Simulation summary

When the (010) surface of Mg2HgZnO4 in Amm2 (8.0 Å film) is calculated with r2SCAN+rVV10 (remark: doubtful: the cells may differ in a second way, such as a distortion that only some of them made, so their differences needn't come from the stated change), the workfunction is 5.41 eV.
When a MnP-type nickel monosilicide(001) slab (11.0 Å thick film) is calculated with GGA-PBEsol, the workfunction is 4.47 eV. As measured, NiSi (Pnma) has a work function of 4.7 eV.
We ran r²SCAN on the (100) surface of Y2AlSi2 in Immm (12.2 Å film) and found that its workfunction is 3.57 eV.
We ran GGA-PBEsol on a C49-titanium disilicide(001) slab (7.1 Å thick film) and found that its workfunction is 4.48 eV. When TiSi2 (Fddd) is measured, the work function is 3.95 eV.
We ran DFT-LDA on an ultrathin sheet of PtTe in R-3m (1-layer slab) and found that its workfunction is 4.82 eV.
When the (010) surface of Sb4SeTe5 in C2/m (6.3 Å film) is calculated with GGA-PBEsol, the workfunction is 4.83 eV.
We ran r2SCAN+rVV10 on a neutral tin antisite on the selenium site (Sn_{Se}) (next to 2 Sn and 1 Zr) in a sheet of PtS4Se4Sn2Zr (36 atoms per supercell) (remark: doubtful) and found that its workfunction is 4.95 eV.
When the (11-20) surface of ScInN2 in R-3m (4.9 Å film) is calculated with GGA-PBEsol, the workfunction is 3.98 eV.
We ran WC on the (001) surface of Fe2Si in I4/mmm (17.6 Å film) and found that its workfunction is 4.64 eV.
When the (001) surface of B20 CoSi in P213 (8.8 Å film) is calculated with GGA-PBEsol, the workfunction is 4.60 eV. Measurements on CoSi (P213) find a work function of 4.87 eV (polycrystal).
When a tetragonal Ba122(100) slab (7.9 Å thick film) is calculated with GGA-PBE (remark: doubtful), the workfunction is 3.10 eV. As measured, BaFe2As2 (122-type iron arsenide, I4/mmm) has a work function of 1.8 eV ((001) face, photoemission spectroscopy).
We ran r²SCAN on the (110) surface of KHg2 in Imma (4.3 Å film) and found that its workfunction is 2.67 eV.
When a FeB-type titanium monosilicide(001) slab (9.9 Å thick film) is calculated with GGA-PBE, the workfunction is 4.09 eV.
When an ultrathin sheet of ReSe4W in Cm (1-layer slab) is calculated with r²SCAN, the workfunction is 4.45 eV.
When the (110) surface of NbTe4 in P4/mcc (14.0 Å film) is calculated with GGA-PBE, the workfunction is 4.01 eV.
We ran r2SCAN+D3(BJ) on a tin atom occupying an aluminum lattice site (Sn_{Al}) in a sheet of aluminum monosulfide (AlS) (on 1 of 18 sublattice sites) and found that its workfunction is 4.03 eV.
When an ultrathin sheet of 3R-niobium disulfide in R3m (2-layer) is calculated with PBE+D3(BJ), the workfunction is 6.07 eV.
We ran DFT-LDA on a (11-20) film of ZrWC2 (about 9 Å thick (on the ordered crystal's own axes), with Ti for the outermost W) and found that its workfunction is 2.96 eV.
When an ordered Hf0.5Ti0.5Ge(010) slab in Amm2 (7.6 Å thick film) is calculated with MS2, the workfunction is 3.90 eV.
We ran DFT-LDA on a θ-Al2Cu(100) slab in I4/mcm (5.9 Å thick film) and found that its workfunction is 4.72 eV.
We ran HSEsol on an ultrathin sheet of ordered In0.5Ga0.5O (remark: doubtful: this k-mesh is coarse for a metal) and found that its workfunction is 4.26 eV.
When the (111) surface of manganese (Mn) in Fm-3m (14.0 Å thick film) is calculated with GGA-PBE (remark: doubtful), the workfunction is 5.17 eV. Experiment gives Mn (I-43m) a work function of 4.1 eV (photoelectric).
We ran GGA-PBEsol on an As2Ni2Sr(101) slab in I4/mmm (7.6 Å thick film) and found that its workfunction is 4.43 eV.
When a Ge2NiPd(100) slab in Pmn2_1 (5.2 Å thick film) is calculated with GGA-PBE, the workfunction is 4.36 eV.
We ran GGA-PBE on a (110)-oriented slab of magnesium oxide (MgO) (about 8 Å thick, with nickel in place of the outermost magnesium) and found that its workfunction is 5.03 eV.
We ran DFT-LDA on the (010) surface of Nb2AsP in Imm2 (5.1 Å film) and found that its workfunction is 4.65 eV.
We ran r2SCAN+rVV10 on the (10-10) surface of ZrTi2N3 in P-3m1 (8.0 Å film) and found that its workfunction is 4.10 eV.
We ran GGA-PBEsol on the (010) surface of FeB-type HfSi in Pnma (5.6 Å film) and found that its workfunction is 3.88 eV.
We ran r²SCAN on a B2 AlNi(110) slab in Pm-3m (16.4 Å thick film) and found that its workfunction is 4.87 eV. As measured, the (110) surface of AlNi (Pm-3m) has a work function of 4.81 eV (CsCl structure (B2), (110) face, photoemission low-energy cutoff).
We ran r²SCAN on an ultrathin sheet of NbS4W and found that its workfunction is 6.01 eV.
We ran GGA-PBE on a (111)-oriented slab of cobalt (Co) (about 8 Å thick, with ruthenium in place of the outermost cobalt) and found that its workfunction is 5.18 eV.
When a Ge2PdPt(010) slab in P2_1/m (3.6 Å thick film) is calculated with DFT-LDA, the workfunction is 5.10 eV.